Computed values

With r2SCAN+rVV10, we obtain for GeBi2Te4 (R-3m) (R-3m order with 40% unlike pairs) an a-axis lattice constant of 4.337 Å, a c lattice constant of 42.02 Å, a ρ of 7.285 g/cc and an average distance from each atom to its closest neighbor of 3.030 Å. Experimentally, GeBi2Te4 (hexagonal, R-3m) has a density of 7.54 g/cm³ (experimental density). Experimentally, GeBi2Te4 (trigonal, R-3m) has a = 4.322 Å.

Calculations on LuSe5 (Cmcm, orthorhombic) (P = 3 GPa) with r2SCAN+D3(BJ) yield an a-axis lattice constant of 3.836 Å, a unit cell dimension b of 14.06 Å, a c lattice constant of 10.87 Å, a ρ of 6.457 g/cc, an average distance from each atom to its closest neighbor of 2.593 Å and a shortest Se–neighbor distance in the first coordination shell of 2.421 Å.

Calculations on ZrVCrN3 (P3m1, trigonal) with PBEsol yield an a-axis lattice constant of 3.037 Å, a c lattice constant of 7.162 Å, a ρ of 6.856 g/cc and an average distance from each atom to its closest neighbor of 2.086 Å.

With r2SCAN+D3(BJ), we obtain for C3H5N3O4 (Cc) (remark: doubtful: two programs disagree under rVV10) an a-axis lattice constant of 3.523 Å. When it is measured, a = 3.622, b = 17.385, c = 9.026 Å (single crystal, 173 K, single-crystal X-ray diffraction, on the paper's own axes).

Calculations on Al3Fe4Mn (P4/mmm, tetragonal) (+2% axial strain in the [001] direction) with PBEsol yield an a-axis lattice constant of 2.786 Å, a c lattice constant of 11.62 Å, a ρ of 6.616 g/cc, an average distance from each atom to its closest neighbor of 2.426 Å, a shortest Fe–neighbor distance in the first coordination shell of 2.388 Å and a longest Fe–neighbour distance in the first coordination sphere of 2.996 Å.

Calculations on molybdenum monophosphide (P63/mmc, hexagonal) (biaxially strained by -1% in the (0001) plane) with r2SCAN yield an a-axis lattice constant of 3.198 Å, a c lattice constant of 6.444 Å, a ρ of 7.387 g/cc, an average distance from each atom to its closest neighbor of 2.450 Å, a shortest Mo–neighbor distance in the first coordination shell of 2.450 Å and a longest Mo–neighbour distance in the first coordination sphere of 2.450 Å. Measurements on unstrained MoP (P-6m2) find a density of 7.5 g/cm³.

Calculations on C6H8N2O2 (P21/c, monoclinic) (P = 2 GPa) with r2SCAN+D3(BJ) yield an a-axis lattice constant of 3.714 Å, a unit cell dimension b of 8.695 Å, a c lattice constant of 8.653 Å, a ρ of 1.693 g/cc, an average distance from each atom to its closest neighbor of 1.161 Å and a shortest N–neighbor distance in the first coordination shell of 1.285 Å. Measurements on C6H8N2O2 (P21/c) find a = 3.997, b = 8.918, c = 8.925 Å (single crystal, 173 K, single-crystal X-ray diffraction, on the paper's own axes).

With r2SCAN, we obtain for Au2Pd4PtCu (I4/mmm, tetragonal) an a-axis lattice constant of 3.946 Å, a c lattice constant of 15.62 Å, a ρ of 14.72 g/cc and an average distance from each atom to its closest neighbor of 2.717 Å.

Calculations on Ti5Co6Cu (Immm) (+1.5% uniaxial strain along [001]) with r2SCAN yield an a-axis lattice constant of 4.053 Å, a unit cell dimension b of 6.030 Å, a c lattice constant of 12.22 Å, a ρ of 7.298 g/cc, an average distance from each atom to its closest neighbor of 2.480 Å and a shortest Ti–neighbor distance in the first coordination shell of 2.446 Å.

With r2SCAN, we obtain for barium platinate (Cmcm, orthorhombic) an a-axis lattice constant of 3.276 Å, a unit cell dimension b of 10.81 Å, a c lattice constant of 7.774 Å, a ρ of 9.172 g/cc and an average distance from each atom to its closest neighbor of 2.177 Å.

With r2SCAN+D3(BJ), we obtain for HfTaS2Se2 (C2/m) (-1.5% biaxial strain in the (100) plane) an a-axis lattice constant of 13.60 Å, a unit cell dimension b of 3.478 Å, a c lattice constant of 6.056 Å, a ρ of 7.422 g/cc, an average distance from each atom to its closest neighbor of 2.519 Å and a shortest S–neighbor distance in the first coordination shell of 2.475 Å.

With r2SCAN, we obtain for Pb2NaLiCl6 (R3, rhombohedral) (R3 chemical order, 100% hetero-pairs) an a-axis lattice constant of 7.065 Å, a c lattice constant of 18.33 Å, a ρ of 4.130 g/cc and an average distance from each atom to its closest neighbor of 2.659 Å.

With r2SCAN, we obtain for BiSnIn2Au (P3m1, trigonal) an a-axis lattice constant of 4.543 Å, a c lattice constant of 7.665 Å, a ρ of 9.141 g/cc and an average distance from each atom to its closest neighbor of 2.875 Å.

With PBEsol, we obtain for SnIn2ZnAs4 (I-42m, tetragonal) an a-axis lattice constant of 5.964 Å, a c lattice constant of 11.99 Å, a ρ of 5.557 g/cc and an average distance from each atom to its closest neighbor of 2.527 Å.

Calculations on Hg3STe2 (P1) with PBEsol yield an a-axis lattice constant of 4.475 Å, a unit cell dimension b of 7.581 Å, a c lattice constant of 10.74 Å, a ρ of 8.806 g/cc and an average distance from each atom to its closest neighbor of 2.573 Å.

With r2SCAN+D3(BJ), we obtain for C2H4FNS (P-1, triclinic) (remark: doubtful) an a-axis lattice constant of 5.032 Å and a c lattice constant of 7.446 Å.

With r2SCAN+D3(BJ), we obtain for C2H2N2O (Pnma, orthorhombic) an a-axis lattice constant of 8.527 Å, a unit cell dimension b of 5.038 Å, a c lattice constant of 7.065 Å, a ρ of 1.533 g/cc and an average distance from each atom to its closest neighbor of 1.117 Å. In the lab, it shows a = 8.519, b = 5.427, c = 7.235 Å (single crystal, 293 K, single-crystal X-ray diffraction, on the paper's own axes).

With PBEsol, we obtain for CuGdO2 (R-3m, rhombohedral) an a-axis lattice constant of 3.589 Å, a c lattice constant of 16.93 Å, a ρ of 6.668 g/cc and an average distance from each atom to its closest neighbor of 1.928 Å.

With PBEsol, we obtain for GaFe6Si (P-6m2, hexagonal) an a-axis lattice constant of 5.027 Å, a c lattice constant of 4.091 Å, a ρ of 8.031 g/cc and an average distance from each atom to its closest neighbor of 2.469 Å.

Calculations on Lu2NBi (P4/nmm) with r2SCAN yield an a-axis lattice constant of 4.431 Å, a c lattice constant of 8.883 Å, a ρ of 10.91 g/cc and an average distance from each atom to its closest neighbor of 2.441 Å.

Calculations on Al4Fe3Mn2 (P-3m1, trigonal) (P = 4 GPa) with PBEsol yield an a-axis lattice constant of 4.044 Å, a c lattice constant of 7.353 Å, a ρ of 6.144 g/cc, an average distance from each atom to its closest neighbor of 2.374 Å, a shortest Al–neighbor distance in the first coordination shell of 2.397 Å and a longest Al–neighbour distance in the first coordination sphere of 2.862 Å.

With PBEsol, we obtain for Ti2FeIr2CuGa2 (P-4m2) (-1% biaxial strain in the (001) plane) an a-axis lattice constant of 4.258 Å, a c lattice constant of 5.940 Å, a ρ of 11.39 g/cc, an average distance from each atom to its closest neighbor of 2.584 Å, a shortest Ti–neighbor distance in the first coordination shell of 2.575 Å and a longest Ti–neighbour distance in the first coordination sphere of 3.011 Å.

Calculations on SnCuSb2 (I-42d, tetragonal) (biaxially strained by +1.5% in the (001) plane) with r2SCAN yield an a-axis lattice constant of 6.287 Å, a c lattice constant of 12.06 Å, a ρ of 5.933 g/cc, an average distance from each atom to its closest neighbor of 2.615 Å, a shortest Sb–neighbor distance in the first coordination shell of 2.535 Å and a longest Sb–neighbour distance in the first coordination sphere of 2.535 Å.

Calculations on IrAuS4 (P2/m) (+1.5% biaxial strain in the (001) plane) with HSE06 yield an a-axis lattice constant of 4.602 Å, a unit cell dimension b of 3.604 Å, a c lattice constant of 6.989 Å, a ρ of 7.413 g/cc, an average distance from each atom to its closest neighbor of 2.284 Å and a shortest Ir–neighbor distance in the first coordination shell of 2.361 Å.